Bi4As2Se3 (space group P-3m1), -3% uniaxial strain along [1-100] by SevenNet-l3i5+D3(BJ) (machine-learned potential) -> cell volume per atom 26.9 A^3/atom
arsenic triselenide (space group C2/m), -1% uniaxial strain along [010] by MACE-MPA-0+D3(BJ) (machine-learned potential) -> cell volume per atom 24.3 A^3/atom [lab value: unstrained As2Se3 (C2/m): volume 23.13 Å³/atom (diffraction)]
CsGeSbI6 (space group P312), at 4 GPa by LAK -> cell volume per atom 41.3 A^3/atom
InHf₂N (space group R3̄m) by HSE06 -> cell volume per atom 16.8 A^3/atom
SrPtP (space group P-6m2) by LAK -> cell volume per atom 22.5 A^3/atom
NiPdSn (space group I4/mmm) by GGA-PBEsol -> cell volume per atom 15.8 A^3/atom
Au₂HfCa (space group P4/mmm) by WC -> cell volume per atom 21.2 A^3/atom
ScPbO2Cl (space group I4mm) by HSE06 -> cell volume per atom 18.2 A^3/atom